Computed values

We ran r²SCAN+D3(BJ) on HfSSe (P3m1) and found that its a-axis lattice constant is 3.690 Å, its lattice constant c is 18.13 Å, its density is 6.743 g/cm³, its nearest-neighbor distance averaged over all atoms is 2.597 Å, its d_min(Se–first shell) is 2.654 Å and its maximum first-shell Se–neighbour separation r_max is 2.667 Å.

We ran DFT-PBEsol on AuO2Sc (P6_3/mmc) and found that its a-axis lattice constant is 3.213 Å, its lattice constant c is 12.13 Å, its density is 8.391 g/cm³, its nearest-neighbor distance averaged over all atoms is 2.053 Å, its d_min(Au–first shell) is 2.036 Å and its maximum first-shell Au–neighbour separation r_max is 2.036 Å.

When Mg3CdO4 (Cmmm) is calculated with DFT (r2SCAN), the a-axis lattice constant is 6.186 Å, the lattice parameter b is 8.719 Å, the lattice constant c is 3.070 Å, the density is 5.001 g/cm³, the nearest-neighbor distance averaged over all atoms is 2.134 Å and the average bond length from Mg to its 6 closest atoms is 2.151 Å.

When Be2CdSe2Te4Zn3 (C2) (+2% strain applied along the [100] axis) is calculated with hybrid DFT (HSE06), the a-axis lattice constant is 5.984 Å, the lattice parameter b is 17.75 Å, the lattice constant c is 5.829 Å, the density is 5.337 g/cm³, the nearest-neighbor distance averaged over all atoms is 2.507 Å and the d_min(Be–first shell) is 2.360 Å.

We ran DFT (r2SCAN) on As3HgMgPSn2 (P1) ((001) biaxial strain, ε = +1.5%) and found that its a-axis lattice constant is 6.135 Å, its lattice parameter b is 6.178 Å, its lattice constant c is 7.262 Å, its density is 5.397 g/cm³, its nearest-neighbor distance averaged over all atoms is 2.580 Å and its d_min(Mg–first shell) is 2.558 Å.

We ran DFT (r2SCAN) on Ba3Lu4O9 (R32) (-1% biaxial strain in the (0001) plane) and found that its a-axis lattice constant is 5.939 Å, its lattice constant c is 25.03 Å, its density is 8.184 g/cm³, its nearest-neighbor distance averaged over all atoms is 2.261 Å, its d_min(Ba–first shell) is 2.680 Å and its maximum first-shell Ba–neighbour separation r_max is 2.775 Å.

When Au3Zn (P4/mmm) is calculated with DFT (r2SCAN), the a-axis lattice constant is 3.031 Å, the lattice constant c is 7.213 Å, the density is 16.45 g/cm³ and the nearest-neighbor distance averaged over all atoms is 2.748 Å.

When AuCuIn4 (P4/mmm) ((110) biaxial strain, ε = +1%) is calculated with DFT (r2SCAN), the a-axis lattice constant is 4.532 Å, the lattice constant c is 6.573 Å, the density is 8.858 g/cm³, the nearest-neighbor distance averaged over all atoms is 2.767 Å, the d_min(Au–first shell) is 2.848 Å and the maximum first-shell Au–neighbour separation r_max is 2.848 Å.

As measured, K2O8PbSe2 (R-3m) has a = 5.706, c = 21.134 Å (298 K, powder X-ray diffraction). We ran DFT (r2SCAN) on K2O8PbSe2 (R-3m) and found that its a-axis lattice constant is 5.699 Å, its lattice constant c is 21.15 Å, its density is 4.784 g/cm³ and its nearest-neighbor distance averaged over all atoms is 1.874 Å.

Measurements on GeK3Se3 (phase not stated) find a density of 3.21 g/cm³ (single crystal, calculated from X-ray cell). We ran DFT (r2SCAN) on GeK3Se3 (C2/m) and found that its a-axis lattice constant is 9.085 Å, its lattice parameter b is 12.90 Å, its lattice constant c is 8.475 Å, its density is 3.194 g/cm³, its nearest-neighbor distance averaged over all atoms is 2.777 Å and its conventional unit-cell parameter β is 116.7 degrees.

We ran DFT (r2SCAN) on HfMgO5Si (Cc) and found that its a-axis lattice constant is 7.019 Å, its lattice parameter b is 8.280 Å, its lattice constant c is 7.362 Å, its density is 5.297 g/cm³, its nearest-neighbor distance averaged over all atoms is 1.762 Å and its conventional unit-cell parameter β is 114.3 degrees.

When AsCNbTi (P6_3mc) is calculated with DFT (r2SCAN), the a-axis lattice constant is 3.277 Å, the lattice constant c is 11.85 Å, the density is 6.863 g/cm³ and the nearest-neighbor distance averaged over all atoms is 2.303 Å.

When LaO4Y (Cm) is calculated with hybrid DFT (HSE06), the a-axis lattice constant is 6.662 Å, the lattice parameter b is 3.956 Å, the lattice constant c is 6.463 Å, the density is 5.747 g/cm³, the nearest-neighbor distance averaged over all atoms is 2.014 Å and the average bond length from Y to its 8 closest atoms is 2.408 Å.

When HfMoPdTi (P4mm) is calculated with DFT (r2SCAN), the a-axis lattice constant is 3.249 Å, the lattice constant c is 6.395 Å, the density is 10.55 g/cm³ and the nearest-neighbor distance averaged over all atoms is 2.764 Å.

When LiSnAs (R-3m) is calculated with DFT (r2SCAN), the a-axis lattice constant is 4.215 Å, the lattice constant c is 26.06 Å, the density is 4.984 g/cm³, the nearest-neighbor distance averaged over all atoms is 2.684 Å, the d_min(Li–first shell) is 2.623 Å and the maximum first-shell Li–neighbour separation r_max is 2.961 Å.

When AlIn2N6Sc3 (Amm2) is calculated with hybrid DFT (HSE06), the a-axis lattice constant is 4.497 Å, the lattice parameter b is 4.502 Å, the lattice constant c is 13.40 Å, the density is 5.821 g/cm³ and the nearest-neighbor distance averaged over all atoms is 2.150 Å.

When Ge2SeSnTe2 (Cm) is calculated with DFT-PBEsol, the a-axis lattice constant is 7.232 Å, the lattice parameter b is 4.173 Å, the lattice constant c is 10.46 Å, the density is 6.296 g/cm³, the nearest-neighbor distance averaged over all atoms is 2.841 Å and the average bond length from Te to its 3 closest atoms is 2.849 Å.

When GeSSnTe (Pm) ((100) biaxial strain, ε = -0.5%) is calculated with DFT-PBEsol, the a-axis lattice constant is 4.572 Å, the lattice parameter b is 4.046 Å, the lattice constant c is 5.818 Å, the density is 5.421 g/cm³, the nearest-neighbor distance averaged over all atoms is 2.674 Å and the d_min(Sn–first shell) is 2.717 Å.

When CoNiZn2 (I4/mmm) is calculated with DFT (r2SCAN), the a-axis lattice constant is 4.014 Å, the lattice constant c is 5.676 Å, the density is 9.017 g/cm³, the nearest-neighbor distance averaged over all atoms is 2.458 Å and the average bond length from Co to its 8 closest atoms is 2.458 Å.

We ran DFT-PBEsol on SrIrGe2 (R-3m) (+1.5% biaxial strain in the (0001) plane) and found that its a-axis lattice constant is 4.235 Å, its lattice constant c is 16.20 Å, its density is 8.418 g/cm³, its nearest-neighbor distance averaged over all atoms is 2.700 Å, its d_min(Sr–first shell) is 3.125 Å and its maximum first-shell Sr–neighbour separation r_max is 3.125 Å.

When CdS2Te3Zn4 (R3m) is calculated with DFT (r2SCAN), the a-axis lattice constant is 4.198 Å, the lattice constant c is 51.24 Å, the density is 5.229 g/cm³ and the nearest-neighbor distance averaged over all atoms is 2.480 Å.

We ran DFT (r2SCAN) on SnSi3 (Fmm2) and found that its a-axis lattice constant is 4.023 Å, its lattice parameter b is 9.639 Å, its lattice constant c is 10.18 Å, its density is 3.415 g/cm³ and its nearest-neighbor distance averaged over all atoms is 2.418 Å.

We ran DFT (r2SCAN) on AlNb5 (Cmmm) (under 7.5 GPa) and found that its a-axis lattice constant is 4.432 Å, its lattice parameter b is 13.53 Å, its lattice constant c is 3.388 Å, its density is 8.035 g/cm³, its nearest-neighbor distance averaged over all atoms is 2.770 Å and its average distance from the Al site to its 8 nearest neighbors is 2.820 Å.

When Ga3V (I4/mmm) is calculated with DFT (r2SCAN), the a-axis lattice constant is 3.698 Å, the lattice constant c is 8.412 Å, the density is 7.508 g/cm³ and the nearest-neighbor distance averaged over all atoms is 2.615 Å.